Simulation summary

Ru2IrNi [P3m1] by DFT (LDA) → volume 12.7 Å³ per atom
delafossite AgInO2 by PBE+U → volume 15.5 Å³ per atom [observed: volume 14.63 Å³/atom (diffraction)]
orthorhombic ordered Mg0.5Zn0.5S0.5Se0.5 [Pmm2], +1.6% (010) biaxial strain by GLLB-SC → hole mass (harmonic mean over directions) 0.506 m_e
rhombohedral ordered Mg0.5Zn0.5O [R3m], +0.75% [11-20] uniaxial strain by PBE+D3 → computed band gap 1.53 eV [observed: Mg0.5Zn0.5O (alloy): band gap 4.5 eV (film)]
cadmoselite (CdSe), 1 GPa by DFT (LDA) → hole mass (harmonic mean over directions) 0.137 m_e [observed: CdSe (P63mc) at ambient pressure: hole mass 0.6 m_e (density-of-states)]
rock-salt ZrN, under +2.25% shear between [110] and [001] by DFT-PBEsol → mean distance to the nearest neighbour 2.276 Å, shortest distance from N to its first shell of neighbours 2.276 Å, longest distance from N to its first shell of neighbours 2.276 Å
cubic ordered In0.75Ga0.25Sb [P-43m] by DFT (LDA) → longitudinal speed of sound in a polycrystal 3.729 km/s, transverse speed of sound in a polycrystal 2.025 km/s, elastic Debye temperature 212.5 K
trigonal ordered Ta0.5Nb0.5C [P-3m1] by SevenNet-0 (machine-learned potential) → formation energy -0.28 eV per atom
B2 NiAl [Pm-3m] by vdW-DF → density of states within about 0.2 eV of the Fermi level 0.434 states/eV per atom, mean Fermi velocity 7.088 10⁵ m/s
TaAl [P-3m1] by DFT-PBEsol → lowest optical phonon at the zone centre (negative if imaginary) -38.05 cm⁻¹
rock-salt NaF, +1% (001) biaxial strain by DFT-PBEsol (remark: without LO-TO splitting) → highest zone-center phonon frequency 253 cm⁻¹ [observed: unstrained NaF (Fm-3m): highest zone-centre phonon 250.5 cm⁻¹]
Nb4Si2CN [P-3m1] by DFT-r2SCAN (remark: without LO-TO splitting) → highest zone-center phonon frequency 589 cm⁻¹
tetragonal KRh2P2 [I4/mmm] by PET-OMAD-S (machine-learned potential) → bulk modulus 55 GPa
tetragonal Ti2NbCN2 [I4mm] by DFT-PBEsol → density of states within about 0.2 eV of the Fermi level 0.318 states/eV per atom, shear modulus (Hill average) 191.0 GPa, Young's modulus (Hill average) 471.8 GPa, elastic constant C11 545.4 GPa, elastic constant C12 254.8 GPa, elastic constant C13 119.5 GPa
orthorhombic B2NP [Amm2], uniaxial [100] strain of -4.5%, laterally clamped by PBE+D3(BJ) → computed band gap 0.00 eV
Heusler ScPd2Al [Fm-3m] by DFT-PBEsol → elastic constant C44 58.13 GPa, Poisson's ratio (Hill average) 0.368, longitudinal speed of sound in a polycrystal 5.180 km/s, transverse speed of sound in a polycrystal 2.370 km/s, elastic Debye temperature 317.7 K
alpha-cristobalite SiO2 [P41212], 3 GPa by Vashishta (force field) → volume 12.1 Å³ per atom [observed: SiO2 (P41212) at ambient pressure: volume 14.40 Å³/atom (338 K, diffraction)]
RuIrAgMo [P3m1], on the lattice of RuIrAgCu by DFT-r2SCAN → resistivity times mean free path, ρλ (in the basal plane) 6.014 10⁻¹⁶ Ω m², resistivity times mean free path, ρλ (along c) 14.31 10⁻¹⁶ Ω m²
rock-salt ScS, 8 GPa by PW91 → density of states within about 0.2 eV of the Fermi level 0.491 states/eV per atom, mean Fermi velocity 7.673 10⁵ m/s, Drude plasma energy (mean over directions) 6.906 eV, resistivity times mean free path, ρλ (mean over directions) 8.359 10⁻¹⁶ Ω m²
Au2PdSn [P-6m2] by MACE-MPA-0 (machine-learned potential) (remark: without LO-TO splitting) → highest zone-center phonon frequency 151 cm⁻¹
chalcopyrite NaPN2 [I-42d], +3% (001) biaxial strain by DFT-PBE → computed smallest direct gap 4.715 eV
silver subfluoride (Ag2F) [P-3m1], -1% uniaxial strain along [1-100] by DFT-r2SCAN → lowest optical phonon at the zone centre (negative if imaginary) 77.71 cm⁻¹
AuCu3-type ScGa3 by PET-OMAD-S (machine-learned potential) → shear modulus (Hill average) 38.99 GPa, Young's modulus (Hill average) 100.2 GPa, elastic constant C11 134.2 GPa, elastic constant C12 49.60 GPa, elastic constant C44 36.92 GPa, Poisson's ratio (Hill average) 0.285
BeSO4 [I-4] by DFT (LDA) → formation energy -2.17 eV per atom [observed: formation enthalpy -286 kcal/mol (298 K)]